Bi2GeO5 (space group Cmc21) (+3% biaxial strain in the (001) plane) was studied in r2SCAN (remark: without LO-TO splitting), where its top optical phonon equals 852 cm⁻¹. Within LDA, Cd3SnTe4 (space group R-3m) (on the lattice of Pb3SnTe4) is found to have a density of states within about 0.2 eV of the Fermi level of 0.285 states/eV per atom. Within r2SCAN, VBaO2 (space group #166) (remark: not the ground state) is found to have a density of 6.450 g/cm³, a mean distance to the nearest neighbour of 2.328 Å, a lattice constant a of 3.416 Å, a lattice constant c of 16.83 Å and a mean distance from the Ba site to its 6 nearest neighbours of 2.669 Å. Y2PtAg (space group P4/mmm) was studied in PBEsol, where its density of states within about 0.2 eV of the Fermi level equals 0.689 states/eV per atom, its mean Fermi velocity equals 5.567 10⁵ m/s, its shear modulus (Hill average) equals 31.94 GPa, its Young's modulus (Hill average) equals 86.14 GPa, its elastic constant C11 equals 133.1 GPa and its elastic constant C12 equals 80.88 GPa. Co3Pt (space group #221) was studied in EAM (force field), where its shear modulus (Hill average) equals 54.65 GPa, its Young's modulus (Hill average) equals 149.8 GPa, its elastic constant C11 equals 229.1 GPa, its elastic constant C12 equals 175.4 GPa, its elastic constant C44 equals 87.62 GPa and its Poisson's ratio (Hill average) equals 0.371. Within r2SCAN, CoCu2SiS4 (space group #121) (remark: not the ground state) is found to have a largest spin moment on one atom of 2.351 μB. Within PBEsol+D3(BJ), Li3Na3TePo2 (space group #44) is found to have a volume of 27 Å³ per atom. BiAsTe3 (space group #8) was studied in PET-OMat-S+D3(BJ) (machine-learned potential), where its shear modulus (Hill average) equals 15.09 GPa, its Young's modulus (Hill average) equals 39.14 GPa and its Poisson's ratio (Hill average) equals 0.297. Within MS-PBEl, GaY2La (space group #25) is found to have a density of states within about 0.2 eV of the Fermi level of 1.324 states/eV per atom and a mean Fermi velocity of 2.031 10⁵ m/s. In3Co2Nb3 (space group #189) was studied in HSE06, where its net moment equals 0.3 μB per atom. Within LDA, BaSnO3 (space group R-3c) (remark: doubtful) is found to have a theoretical band gap of 1.1 eV. In experiments on BaSnO3 (cubic perovskite, Pm-3m), the band gap is 3.0 eV (indirect, approximate). Within LDA, Sr2FeH6 (space group Fm-3m) (remark: doubtful) is found to have a hole mass (harmonic mean over directions) of 7.185 m_e. Al2GaYN4 (space group #25) (+3.6% uniaxial strain along [010]) was studied in optPBE-vdW, where its energy relative to the unstrained cell equals 6.184 meV/atom and its uniaxial stress, positive in tension equals 4.128 GPa. Within PBEsol, Ti3MoIn2 (space group P4/mmm) is found to have a volume of 17 Å³ per atom. BiInY6O2 (space group #225) was studied in r2SCAN (remark: without LO-TO splitting), where its top optical phonon equals 360 cm⁻¹. Within PBEsol, LaAgSb (space group I41md) (remark: without LO-TO splitting) is found to have a top optical phonon of 206 cm⁻¹. Within r2SCAN+D3(BJ), InHg2AgSe4 (space group #121) (-2% biaxial strain in the (001) plane) is found to have a volume of 28 Å³ per atom. Bi4PtNi3La4 (space group #215) was studied in r2SCAN, where its hole mass (harmonic mean over directions) equals 0.113 m_e, its highest zone-centre vibration of the computed cell equals 157.4 cm⁻¹ and its energy of mixing from LaNiBi and LaPtBi in the F-43m structure equals 8.191 meV/atom. Within HSE06, MgScTi (space group P4/nmm) is found to have an energy of formation of 0.0 eV per atom. Within BEEF-vdW, RhNb (space group #123) (remark: without LO-TO splitting) is found to have a top optical phonon of 214 cm⁻¹. BeO (space group Pm-3n) (at 5 GPa) was studied in r2SCAN+D4, where its theoretical band gap equals 5.9 eV. As measured, BeO (P63mc) at ambient pressure has a band gap of 10.6 eV. Within PBEsol, Mg2GeO4 (magnesium orthogermanate) (space group #36) is found to have a volume of 9 Å³ per atom. In experiments on Mg2GeO4 (Fd-3m), the volume is 10.01 Å³/atom (diffraction). Within r2SCAN, Au2ScHgSi2 (space group #187) (+4.5% biaxial strain in the (0001) plane, other dimensions held) is found to have a mean distance to the nearest neighbour of 2.712 Å, a shortest distance from Si to its first shell of neighbours of 2.543 Å and a longest distance from Si to its first shell of neighbours of 2.850 Å. Sn3Ge8C (space group P3m1) was studied in MACE-MPA-0 (machine-learned potential), where its volume equals 24 Å³ per atom.